DFT results

According to r²SCAN+U+rVV10, RbCuAuCl$_6$ (P1, triclinic) has a cell volume per atom of 27 Å3/atom.
At the r²SCAN+rVV10 level, InVSe2 (Cm) shows a cell volume per atom of 23 Å3/atom.
At the r²SCAN+rVV10 level, Y$_2$CuScTe$_5$ (Cmc2$_1$, orthorhombic) shows a cell volume per atom of 27 Å3/atom.
At the r2SCAN level, FePSe (P2$_1$/c, monoclinic) shows a cell volume per atom of 15 Å3/atom.
According to r²SCAN+rVV10, C$_9$H$_{16}$N$_3$O$_5$P (P$\bar{1}$, triclinic) has a cell volume per atom of 9 Å3/atom.
According to r2SCAN, AuSe (C2/c) has a cell volume per atom of 23 Å3/atom. When AuSe (C2/m) is measured, the volume is 23.11 Å³/atom (diffraction).
According to r²SCAN+rVV10, Rb2ReS4 (Pnma) has a cell volume per atom of 29 Å3/atom.
According to r2SCAN, Ca3Ti8S16 (C2/m) has a cell volume per atom of 21 Å3/atom.
At the r²SCAN+rVV10 level, NaBi (P4/mmm, tetragonal) shows a cell volume per atom of 28 Å3/atom.
According to r²SCAN+U, Tl$_2$Ni$_2$TeO$_6$ (C2/m, monoclinic) has a cell volume per atom of 14 Å3/atom.
According to r2SCAN, VNi$_5$In (P4/mmm, tetragonal) has a cell volume per atom of 13 Å3/atom.
At the r2SCAN level, La$_5$NiSn$_2$ (Pbam, orthorhombic) shows a cell volume per atom of 32 Å3/atom.
According to r2SCAN, Rb$_3$NbF$_7$ (Cm, monoclinic) has a cell volume per atom of 20 Å3/atom.
At the r²SCAN+rVV10 level, C$_2$H$_8$MnN$_{10}$ (P2$_1$, monoclinic) shows a cell volume per atom of 10 Å3/atom. Measurements on C2H8MnN10 (P21) find a volume of 10.64 Å³/atom (173 K, diffraction).
According to r2SCAN, KNaTlF$_5$ (C2/c, monoclinic) has a cell volume per atom of 18 Å3/atom.
At the r²SCAN+rVV10 level, C$_{10}$H$_8$Br$_2$N$_2$Pd (C2/c, monoclinic) shows a cell volume per atom of 11 Å3/atom. When C10H8Br2N2Pd (C2/c) is measured, the volume is 11.84 Å³/atom (150 K, diffraction).